{"formula": "Ag8Sb", "sg": "I4/mmm", "case": "(100) surface, 17.4 Å film", "xc": "SG4", "remark": "doubtful: it includes the strain energy of another functional's geometry", "γ_surf [J/m2]": 1.07}
{"formula": "Zr3Sn", "sg": "Pm-3m", "expt.": "Zr3Sn (Pm-3n): volume 22.31 Å³/atom (diffraction)", "xc": "rMS-RPBEl", "average volume per atom [Å^3/atom]": 22.2}
{"formula": "Sb4O5Br2", "sg": "P21/c", "case": "neutral Br vacancy, 44-atom cell", "xc": "r2SCAN+D3(BJ)", "net spin magnetic moment per cell [Bohr magnetons]": 1, "maximum site-projected spin moment [Bohr magnetons]": 0.146}
{"formula": "MgLa2CoC", "sg": "P4/mmm", "case": "V_Co× defect, 30-atom cell", "xc": "DFT (r2SCAN)", "average displacement of first-nearest-neighbor atoms away from the defect site [Å]": 0.253, "displacement d_max of the most displaced host atom [Å]": 0.253}
{"formula": "InAlCl6", "sg": "C2", "case": "two-dimensional (2D) nanosheet, 1 layer", "xc": "MACE-MPA-0+D3(BJ) (machine-learned potential)", "E_f [eV atom⁻¹]": -1.48}
{"formula": "BaPdZnSb2", "sg": "P4/nmm", "xc": "PET-MAD-S 1.6 (machine-learned potential)", "remark": "without LO-TO splitting", "highest phonon wavenumber at q = 0 (without LO–TO splitting) [cm⁻¹]": 171}
{"formula": "HfZrVS6", "sg": "Cm", "case": "sheet, 2 layers", "xc": "r2SCAN+D3(BJ)-ATM", "maximum site-projected spin moment [Bohr magnetons]": 1.084}
{"formula": "rock-salt SrO", "sg": "Fm-3m", "case": "Se substituting for O, 1 in 16", "expt.": "undoped SrO (Fm-3m): band gap 6.0 eV", "xc": "hybrid DFT (HSE06)", "computed largest spacing between adjacent energy levels near the Fermi level [eV]": 4.354, "computed gap between the highest occupied and lowest unoccupied levels [eV]": 4.354}
{"formula": "La2Zr2O5Te2(101)", "sg": "I4/mmm", "case": "8.1 Å film", "xc": "HISS", "IP [eV]": 3.79}
{"formula": "CaLaGaS4", "sg": "P21/m", "xc": "DFT (r2SCAN)", "E_f [eV atom⁻¹]": -1.85}
{"formula": "PbZnO2", "sg": "P4mm", "case": "sheet, 2 layers", "xc": "DFT (r2SCAN)", "remark": "doubtful", "IP [eV]": 4.01}
{"formula": "GaNbO4", "sg": "P2/c", "xc": "DFT (r2SCAN)", "modulus of rigidity (Hill average) [GPa]": 83.55, "modulus of elasticity (Hill average) [GPa]": 222.0, "νH": 0.329, "polycrystalline longitudinal sound velocity [km/s]": 7.451, "transverse elastic wave velocity in the polycrystal [km/s]": 3.765, "θD^el [K]": 571.3}
{"formula": "SrCa2WN4", "sg": "Pmn21", "case": "V_Sr× defect, 32-atom cell, from the pure elements", "xc": "hybrid DFT (HSE06)", "remark": "doubtful: it includes the strain energy of another functional's geometry", "formation energy [eV]": 6.41}
{"formula": "PdCuBr6", "sg": "C2/m", "xc": "rVV10", "E_f [eV atom⁻¹]": -0.51}
{"formula": "Ag3Cu(100)", "sg": "P4/nmm", "case": "8.5 Å film", "xc": "hybrid DFT (HSE06)", "remark": "doubtful", "N(E) within ~0.2 eV of EF [states/eV per atom]": 0.313}
{"formula": "HfGe", "case": "film with its surfaces parallel to the (001) planes, about 10 Å thick", "xc": "hybrid DFT (HSE06)", "N(E) within ~0.2 eV of EF [states/eV per atom]": 0.219}
{"formula": "WMoGeSi3", "sg": "P4/mmm", "case": "V_Si× defect (next to 1 Ge, 4 Mo, 4 Si and 1 W), 48-atom cell, from the pure elements", "xc": "DFT (r2SCAN)", "formation energy [eV]": 2.68}
{"formula": "Cd2HgS3", "sg": "Cmc21", "case": "(100) surface, 18.6 Å film", "xc": "hybrid DFT (HSE06)", "mean nearest-neighbor separation [Å]": 2.520, "distance between the top and bottom atomic planes of the slab [Å]": 17.05, "shortest interatomic contact [Å]": 2.461}
{"formula": "TiMo5IrAg", "sg": "Pmm2", "xc": "MS0", "N(E) within ~0.4 eV of EF [states/eV per atom]": 0.932}
{"formula": "Y9Al3S2O", "sg": "P-3m1", "xc": "DFT-LDA", "N(E) within ~0.4 eV of EF [states/eV per atom]": 0.626}
{"formula": "Cd4HgSe2Te3", "sg": "Cm", "case": "Bi_Te defect (site 2 of 3), 1 in 9", "xc": "MS-B86bl", "remark": "doubtful: it includes the strain energy of another functional's geometry", "substitutional energy [eV]": 1.29}
{"formula": "AuInSn(110)", "sg": "F-43m", "case": "4.7 Å film", "xc": "r2SCAN+SOC", "remark": "doubtful: it includes the strain energy of another functional's geometry", "γ_surf [J/m2]": 0.62}
{"formula": "rock-salt RaO(110)", "case": "10.0 Å film", "xc": "N12-SX", "conduction band minimum below the vacuum level [eV]": 1.13}
{"formula": "ScRhGaAl4", "sg": "P4/mmm", "case": "neutral Ga interstitial, 28-atom cell", "xc": "DFT (PBEsol)", "remark": "doubtful: a label or description may not fit the structure that was computed", "N(E) within ~0.4 eV of EF [states/eV per atom]": 0.377}